Simulation summary

1. Ti4CN3 in Pm-3m, at 7.5 GPa: r²SCAN isotropic Poisson ratio (VRH) 0.212, aggregate compressional wave velocity V_P 10.73 km/s, shear sound speed (polycrystalline) 6.491 km/s, θ_D from elastic constants 1013 K
2. FeSe (iron(II) selenide) in P63mc: PBE (remark: not the ground state) isotropic Poisson ratio (VRH) 0.378, aggregate compressional wave velocity V_P 3.276 km/s, shear sound speed (polycrystalline) 1.454 km/s, θ_D from elastic constants 174.2 K; vs experiment: FeSe (P4/nmm): Debye temperature = 200 K (roughly, from the speeds of sound, on a single crystal)
3. zinc blende gallium(III) phosphide: optB88-vdW isotropic Poisson ratio (VRH) 0.230, empirically predicted hardness H_V 7.556 GPa, aggregate compressional wave velocity V_P 5.995 km/s, shear sound speed (polycrystalline) 3.549 km/s, θ_D from elastic constants 423.9 K; vs experiment: Poisson's ratio = 0.307 (zincblende), Knoop hardness = 945 kgf/mm² (zincblende), longitudinal speed of sound = 6.3 km/s, transverse speed of sound = 3.75 km/s, Debye temperature = 445 K (zincblende)
4. BaSe (barium selenide) in Fm-3m, on the lattice of BaS: PBE isotropic Poisson ratio (VRH) 0.306, aggregate compressional wave velocity V_P 4.061 km/s, shear sound speed (polycrystalline) 2.146 km/s, θ_D from elastic constants 222.3 K
5. 3C-silicon carbide in F-43m: PBEsol isotropic Poisson ratio (VRH) 0.170, empirically predicted hardness H_V 28.25 GPa, aggregate compressional wave velocity V_P 12.10 km/s, shear sound speed (polycrystalline) 7.629 km/s, θ_D from elastic constants 1147 K; vs experiment: Poisson's ratio = 0.2 (chemical vapour deposited), microindentation hardness = 25.5 GPa (β), longitudinal speed of sound = 11.2 km/s (cubic), Debye temperature = 1200 K (3C, 300 K); SiC (phase not stated): transverse speed of sound = 7.27 km/s
6. antifluorite magnesium silicide: LDA isotropic Poisson ratio (VRH) 0.180, aggregate compressional wave velocity V_P 7.815 km/s, shear sound speed (polycrystalline) 4.882 km/s, θ_D from elastic constants 582.1 K; vs experiment: Poisson's ratio = 0.18, Debye temperature = 450 K (300 K)
7. Li3NbS4 in P-43m, on the lattice of Li3CrS4: PBEsol isotropic Poisson ratio (VRH) 0.318, aggregate compressional wave velocity V_P 3.412 km/s, shear sound speed (polycrystalline) 1.761 km/s, θ_D from elastic constants 200.7 K
8. rock salt hafnium monocarbide in Fm-3m: optB88-vdW isotropic Poisson ratio (VRH) 0.194, aggregate compressional wave velocity V_P 6.256 km/s, shear sound speed (polycrystalline) 3.855 km/s, θ_D from elastic constants 544.9 K; vs experiment: Poisson's ratio = 0.166 (polycrystal, 95% dense, 298 K), Debye temperature = 549 K (calorimetric, per gram-atom basis, average or preferred value, low-temperature heat capacity)
9. RbAu (rubidium auride) in Pm-3m, on the lattice of CsAu: PBE isotropic Poisson ratio (VRH) 0.167, aggregate compressional wave velocity V_P 1.562 km/s, shear sound speed (polycrystalline) 0.988 km/s, θ_D from elastic constants 94.10 K
10. ZrC (zirconium monocarbide) in Fm-3m, on the lattice of TaC: PBE (remark: doubtful) isotropic Poisson ratio (VRH) 0.262, aggregate compressional wave velocity V_P 9.534 km/s; vs experiment: unstrained ZrC (cubic, Fm-3m): Poisson's ratio = 0.196 (293 K, polycrystal average from single-crystal data)
11. beta-brass (CuZn): LDA isotropic Poisson ratio (VRH) 0.378; vs experiment: Poisson's ratio = 0.356 (298 K, adiabatic, Hill average of single-crystal elastic constants, ultrasonic)
12. diamond-cubic germanium in Fd-3m: r²SCAN isotropic Poisson ratio (VRH) 0.198, empirically predicted hardness H_V 8.275 GPa, aggregate compressional wave velocity V_P 5.253 km/s, shear sound speed (polycrystalline) 3.224 km/s, θ_D from elastic constants 373.2 K; vs experiment: Poisson's ratio = 0.27 (diamond, 300 K), Vickers hardness = 780 kgf/mm² (diamond), longitudinal speed of sound = 5.41 km/s, transverse speed of sound = 3.26 km/s, Debye temperature = 374 K (compiled low-temperature limit)
13. cubic SZO in Pm-3m, at 4.5 GPa: r²SCAN isotropic Poisson ratio (VRH) 0.265, aggregate compressional wave velocity V_P 7.723 km/s, shear sound speed (polycrystalline) 4.366 km/s, θ_D from elastic constants 601.2 K; vs experiment: SrZrO3 (Pnma) at ambient pressure: Poisson's ratio = 0.25
14. CaTiO3 (calcium titanium oxide) in Pm-3m, on the lattice of SrTiO3: PBEsol isotropic Poisson ratio (VRH) 0.240, aggregate compressional wave velocity V_P 8.745 km/s, shear sound speed (polycrystalline) 5.112 km/s, θ_D from elastic constants 740.8 K; vs experiment: CaTiO3 (perovskite, Pnma): longitudinal speed of sound = 8.84 km/s (isotropic aggregate); unstrained CaTiO3 (Pnma): Debye temperature = 750 K (calorimetric, from low-temperature heat capacity); unstrained CaTiO3 (orthorhombic, Pnma): transverse speed of sound = 5.07 km/s (polycrystal); unstrained CaTiO3 (perovskite, Pnma): Poisson's ratio = 0.25
15. epsilon-iron monosilicide in P213: r²SCAN isotropic Poisson ratio (VRH) 0.222, aggregate compressional wave velocity V_P 8.473 km/s, shear sound speed (polycrystalline) 5.068 km/s, θ_D from elastic constants 758.1 K; vs experiment: Debye temperature = 680 K (single crystal, from elastic constants, from measured low-temperature elastic constants)
16. cubic CaSiO3 perovskite in Pm-3m: PBEsol isotropic Poisson ratio (VRH) 0.217, aggregate compressional wave velocity V_P 10.31 km/s, shear sound speed (polycrystalline) 6.200 km/s, θ_D from elastic constants 973.8 K; vs experiment: CaSiO3 (wollastonite, P-1): longitudinal speed of sound = 7.48 km/s, transverse speed of sound = 4.26 km/s, Debye temperature = 594 K (from elastic constants)
17. cubic CsPbCl3 in Pm-3m: vdW-DF2 isotropic Poisson ratio (VRH) 0.321, aggregate compressional wave velocity V_P 3.246 km/s, shear sound speed (polycrystalline) 1.667 km/s, θ_D from elastic constants 163.6 K; vs experiment: Poisson's ratio = 0.373 (cubic perovskite, 323 K, Hill average of single-crystal constants, pulse ultrasonic elastic constants), longitudinal speed of sound = 2.594 km/s (cubic perovskite, 323 K, isotropic Hill average from single-crystal constants, pulse ultrasonic elastic constants), transverse speed of sound = 1.166 km/s (cubic perovskite, 323 K, isotropic Hill average from single-crystal constants, pulse ultrasonic elastic constants), Debye temperature = 119 K (cubic perovskite, 323 K, from elastic constants, from Hill average velocities, pulse ultrasonic elastic constants)
18. O6PbSrTi2 in Fm-3m: PW91 isotropic Poisson ratio (VRH) 0.255, aggregate compressional wave velocity V_P 7.069 km/s, shear sound speed (polycrystalline) 4.056 km/s, θ_D from elastic constants 580.7 K
19. cubic perovskite sodium antimonate: r²SCAN isotropic Poisson ratio (VRH) 0.228, aggregate compressional wave velocity V_P 7.961 km/s, shear sound speed (polycrystalline) 4.727 km/s, θ_D from elastic constants 683.2 K
20. AgVO3 in Fd-3m, on the lattice of AgSbO3: r²SCAN isotropic Poisson ratio (VRH) 0.406, aggregate compressional wave velocity V_P 4.801 km/s, shear sound speed (polycrystalline) 1.910 km/s, θ_D from elastic constants 269.9 K
21. ordered Mg0.75Cd0.25O in Pm-3m: PBEsol isotropic Poisson ratio (VRH) 0.257, aggregate compressional wave velocity V_P 7.472 km/s, shear sound speed (polycrystalline) 4.273 km/s, θ_D from elastic constants 642.9 K
22. TiSiO4 (titanium orthosilicate) in F-43m: PBE isotropic Poisson ratio (VRH) 0.392, aggregate compressional wave velocity V_P 8.856 km/s, shear sound speed (polycrystalline) 3.732 km/s, θ_D from elastic constants 456.4 K
23. NaCl-type thallium(I) bromide: PBE isotropic Poisson ratio (VRH) 0.328, aggregate compressional wave velocity V_P 2.033 km/s, shear sound speed (polycrystalline) 1.029 km/s, θ_D from elastic constants 101.7 K; vs experiment: TlBr (CsCl type, Pm-3m): Poisson's ratio = 0.324 (single crystal, 293 K, Hill average of single-crystal constants, ultrasonic pulse), longitudinal speed of sound = 2.139 km/s (single crystal, 300 K, Hill average of single-crystal constants, ultrasonic pulse), transverse speed of sound = 1.096 km/s (single crystal, 298 K, Hill average of single-crystal constants, ultrasonic pulse); TlBr (cubic, Pm-3m): Debye temperature = 116 K (single crystal)
24. zinc-blende CdSe in F-43m: LDA isotropic Poisson ratio (VRH) 0.372, aggregate compressional wave velocity V_P 3.705 km/s, shear sound speed (polycrystalline) 1.673 km/s, θ_D from elastic constants 186.5 K; vs experiment: CdSe (P63mc): Poisson's ratio = 0.37, longitudinal speed of sound = 3.86 km/s (single crystal, 300 K, piezoelectrically active mode), transverse speed of sound = 1.59 km/s, Debye temperature = 180 K
25. C (carbon) in Fd-3m: rev-vdW-DF2 isotropic Poisson ratio (VRH) 0.069, empirically predicted hardness H_V 78.46 GPa, aggregate compressional wave velocity V_P 17.94 km/s, shear sound speed (polycrystalline) 12.20 km/s, θ_D from elastic constants 2215 K; vs experiment: Poisson's ratio = 0.07 (diamond, indenter), Knoop hardness = 68.65 GPa (diamond, natural), longitudinal speed of sound = 18 km/s (diamond, 293 K), transverse speed of sound = 12.3 km/s (diamond, derived from measured elastic constants), Debye temperature = 2200 K (diamond, approximate value)
26. vacancy-ordered double perovskite cesium hexaiodostannate: PBE isotropic Poisson ratio (VRH) 0.288, aggregate compressional wave velocity V_P 1.627 km/s, shear sound speed (polycrystalline) 0.888 km/s, θ_D from elastic constants 80.78 K
27. rock-salt PbTe in Fm-3m: PBE isotropic Poisson ratio (VRH) 0.242, aggregate compressional wave velocity V_P 2.997 km/s, shear sound speed (polycrystalline) 1.749 km/s, θ_D from elastic constants 175.8 K; vs experiment: Poisson's ratio = 0.26, longitudinal speed of sound = 2900 m/s (NaCl type), transverse speed of sound = 1600 m/s (NaCl type), Debye temperature = 136 K (from elastic constants, ultrasonic wave velocity)
28. ScN (scandium mononitride) in F-43m, on the lattice of InN: PBEsol isotropic Poisson ratio (VRH) 0.287, aggregate compressional wave velocity V_P 7.186 km/s, shear sound speed (polycrystalline) 3.927 km/s, θ_D from elastic constants 519.6 K; vs experiment: unstrained ScN (Fm-3m): Debye temperature = 721 K
29. L12 Ag3Au in Pm-3m: PBEsol isotropic Poisson ratio (VRH) 0.377, aggregate compressional wave velocity V_P 3.728 km/s, shear sound speed (polycrystalline) 1.659 km/s, θ_D from elastic constants 218.2 K
30. beta-lead(II) fluoride: LDA isotropic Poisson ratio (VRH) 0.368, aggregate compressional wave velocity V_P 3.830 km/s, shear sound speed (polycrystalline) 1.747 km/s, θ_D from elastic constants 231.0 K; vs experiment: Poisson's ratio = 0.33 (β), longitudinal speed of sound = 3.43 km/s (fluorite, polycrystal), transverse speed of sound = 1.72 km/s (fluorite, polycrystal), Debye temperature = 218 K (β)
31. CsCdCl3 (caesium cadmium chloride) in Pm-3m, on the lattice of CsCdBr3: PBEsol isotropic Poisson ratio (VRH) 0.232, aggregate compressional wave velocity V_P 2.779 km/s, shear sound speed (polycrystalline) 1.642 km/s, θ_D from elastic constants 169.1 K
32. alpha′-Ag3In in Pm-3m: PBE isotropic Poisson ratio (VRH) 0.380, aggregate compressional wave velocity V_P 3.338 km/s, shear sound speed (polycrystalline) 1.466 km/s, θ_D from elastic constants 184.7 K